Simulation summary

HSE06+D3 gives C<sub>18</sub>H<sub>12</sub>F<sub>4</sub> [P-1] ([010] axis strained uniaxially by +2%) an atomic volume of 10.2 A^3/atom. Experiment gives unstrained C18H12F4 (P-1) a volume of 10.41 Å³/atom (183 K, diffraction). PBE+U gives InRuGd<sub>2</sub> [P6<sub>3</sub>cm] a magnetic moment of 3.63 μ_B/atom. N12 predicts that Ti<sub>3</sub>Y<sub>5</sub>N<sub>8</sub> [R-3m] has a density of electronic states g(E) within roughly 0.4 eV on either side of the Fermi level of 0.281 states/eV per atom. PBE0@PBE predicts that HfY<sub>2</sub>O<sub>5</sub> [Cmcm] has a calculated minimum vertical band gap of 6.762 eV. DFT-PBEsol predicts that Ta2VMn3 [P63/mmc] has a magnetic moment of 0.23 μ_B/atom. HSE06+D3(BJ) predicts that Sn<sub>2</sub>VTiS<sub>8</sub> [P-3m1] (biaxial ε<sub>∥</sub> = -3.6%, (0001) plane) has a magnetic moment of 0.08 μ_B/atom. DFT (LDA) gives CO2 [Pbcn] (at 3 GPa) (remark: without LO-TO splitting) a highest-frequency Γ mode without LO–TO splitting of 2434 cm^-1. In the lab, CO2 (alpha-CO2 (cubic), Pa-3) shows a highest zone-centre phonon of 2344 cm⁻¹ (film, 65 K, infrared transmission spectroscopy). DD-r2SCANH gives TaLaSr<sub>2</sub>O<sub>6</sub> [R-3] a strong-absorption onset (α = 10 μm⁻¹) of 6.687 eV, a reflectance (589 nm) of 10.06 %, a 589 nm refractive index of 1.929, an extinction coefficient at 589 nm of 0.000, a 193 nm refractive index of 2.522 and an extinction coefficient at 193 nm of 0.020. DFT-r2SCAN gives Mg<sub>3</sub>Zr<sub>2</sub>Hf [I4/mmm] a density of electronic states g(E) within roughly 0.4 eV on either side of the Fermi level of 0.660 states/eV per atom. TM predicts that Cu<sub>5</sub>Al [P2/m] (remark: doubtful: it includes the strain energy of another functional's geometry) has an enthalpy of formation of -0.09 eV/atom. DFT-r2SCAN gives Nb<sub>9</sub>Ta<sub>2</sub> [C2/m] (+4.5% uniaxial deformation along [001], cell otherwise fixed) a mean nearest-neighbour distance of 2.858 Å, a shortest Nb–neighbor distance in the first coordination shell of 2.854 Å and a longest Nb bond length in the first coordination shell of 3.000 Å. DFT-PBEsol gives Rb<sub>2</sub>KCs<sub>3</sub>Se<sub>6</sub> [Imm2] an electron band mass of 0.68 m_0.